Simulation summary

NdAlO3 (R-3c) | r2SCAN+D3 | static k value: 22.5; vs experiment: static permittivity = 21.9 (powder, dielectric measurement at 5 MHz)
BaHo2ZnO5 (Pnma) | PBE0 | static k value: 19.4; vs experiment: static permittivity = 17.2 (ceramic, at 9.8 GHz)
MgO (Fm-3m) | r2SCAN+D4 | static k value: 9.6; vs experiment: static permittivity = 10 (NaCl type, at 1 MHz)
rock-salt magnesium monosulfide (Fm$\bar{3}$m) | DFT (PBEsol) | static k value: 14.8; vs experiment: static permittivity = 11 (rock salt)
rhombohedral tetraboron carbide | PBE0 | static k value: 8.1; vs experiment: static permittivity = 10 (rhombohedral)
Bi$_{4}$O$_{3}$(BO$_{3}$)$_{2}$ (P2$_{1}$/c) | DFT (r2SCAN) | static k value: 47.7
spinel manganous ferrite | PBEsol+U (remark: on the crystal relaxed again in that, with a U of 3.5 eV on Fe and 3.9 eV on Mn) | static k value: 19.4; vs experiment: static permittivity = 15 (jacobsite, mineral, radio to microwave frequency)
HoFeO3 (Pnma) | PBE+U | static k value: 29.0
rock-salt NaCl | HSEsol | static k value: 5.8; vs experiment: static permittivity = 5.62 (293 K, at 2 MHz)
double perovskite Ba$_{2}$EuSbO$_{6}$ | hybrid DFT (HSE06) | static k value: 23.2; vs experiment: static permittivity = 16.3 (at 1 MHz)
NaCl-type ytterbium(II) sulfide | HSE06+D3 | static k value: 13.0; vs experiment: static permittivity = 9.6 (77 K)
spinel ZnGa2O4 (Fd-3m) | r2SCANh | static k value: 10.2; vs experiment: static permittivity = 10.5 (microwave Hakki-Coleman resonator)